Computed values

Compound; Symmetry; Case; Theory; Remark; Result; observed
Ca5O13V3; P-6, #174; -; r2SCAN+U; -; theoretical bandgap energy 2.74 eV; -
Cl15IMn16O48; Pm, #6; -; HSE06+D3; -; volume per atom 17.9 A^3/atom; -
EuGe2-type BaSi2; -; -; r2SCAN; -; bulk modulus 55 GPa; BaSi2 (Pnma): bulk modulus 27.94 GPa (powder, high-pressure X-ray diffraction)
Ga2N4SnZn; Pc, #7; -; HSEsol; -; formation energy -0.36 eV atom⁻¹; -
BaGd3YSi3O13; P63; -; r2SCAN; the magnetic order is undecided; net magnetic moment μ 0.00 μ_B/atom; -
YNi4In; P63mc; (10-10) surface; r2SCAN; on (10−10), N next to Y, H to Ni and Y; "r2SCAN activation energy for dissociation of adsorbed NH3 0.70 eV; r2SCAN saddle-point energy for NH3 dissociation -0.35 eV"; -
Cr3O12Sc2; Fmm2, #42; -; HSE06; -; theoretical direct band gap 2.98 eV; -
B12CuLiSi2; P-1, #2; -; HSE06; -; theoretical direct band gap 2.48 eV; -
Ca4Cd5O8(OH)F; P-3m1; -; HSE06+D3; -; formation energy -2.06 eV atom⁻¹; -
Ga2MgMn; P4/mmm, #123; -; r2SCAN; the magnetic order is undecided; "highest magnetic moment on any atom 3.62 μ_B; J_s 0.00 T; magnitude of the spin polarisation P at the Fermi energy 0.00 %; energetic preference for ferromagnetism over the lowest-lying alternative ordering -2 meV per magnetic atom"; -
Hg4Li8PbSn3Te16; P-4m2, #115; -; r2SCAN+rVV10; -; volume per atom 32.4 A^3/atom; -
half-Heusler CoHfSb; F-43m, #216; -; r2SCAN+rVV10; -; "ρ_calc 11.00 g/cm^3; formation energy ΔE_cp relative to the most competing phases -251 meV/atom; E_coh per atom 5.53 eV atom⁻¹"; -
Be2MgS3; R3m, #160; -; HSE06; -; formation energy -1.19 eV atom⁻¹; -
Cs6Ta5NbBrF35; P1; -; HSE06; -; theoretical bandgap energy 4.56 eV; -
Y6(NH2)2As5; C2/m; (001) surface; r2SCAN+D4; -; surface energy 0.11 J/m²; -
CoRuP2; P21; -; r2SCAN; -; "modulus of rigidity (G) 112 GPa; E 286 GPa"; -
K2Cd3Te4; Pm; (111) surface; r2SCAN+rVV10; -; surface energy 0.34 J/m²; -
NaCrGe2O6; C2/c; -; r2SCAN+U; -; "ρ_calc 4.59 g/cm^3; formation energy ΔE_cp relative to the most competing phases -6 meV/atom"; -
Sc3As; Cmcm; -; r2SCAN; -; formation energy -0.76 eV atom⁻¹; -
O5SeU(100) slab; P21/m, #11; -; r2SCAN+rVV10; -; surface energy 0.23 J/m²; -
Na2SeS4; P21212; -; rev-vdW-DF2; -; ρ_calc 2.42 g/cm^3; -
KBaMnUO6; P4/nmm; -; HSE06; -; theoretical direct band gap 3.18 eV; -
Ag2CuNbTe4; P-42m; -; r2SCAN+rVV10; -; theoretical bandgap energy 1.05 eV; -
CaCoGe(001) slab; P4/nmm, #129; non-spin-polarized; r2SCAN; -; surface energy 0.46 J/m²; -
Pd3Be2I; I4/mmm; -; r2SCAN; -; volume per atom 16.8 A^3/atom; -
HfO6TaY; Pna21, #33; -; HSE06; -; formation energy -3.46 eV atom⁻¹; -
CoNi7Si8; P-1, #2; -; r2SCAN; -; formation energy -0.47 eV atom⁻¹; -
CuSe4Tl2V; Pmn21, #31; -; r2SCAN+rVV10; -; theoretical bandgap energy 1.04 eV; -
F4K3O2TiTl; I4mm, #107; -; DD-r2SCANH with spin-orbit coupling; -; lowest direct band-to-band transition energy minus band gap in DD-r2SCANH 1.04 eV; -
BiCa2I; Fd-3m, #227; -; r2SCAN+rVV10; -; "modulus of rigidity (G) 16 GPa; E 41 GPa"; -
Hf2BO; R-3m; -; r2SCAN; -; bulk modulus 191 GPa; -
GaO6SbSn; Cmmm, #65; -; r2SCAN; -; net magnetic moment μ 0.00 μ_B/atom; -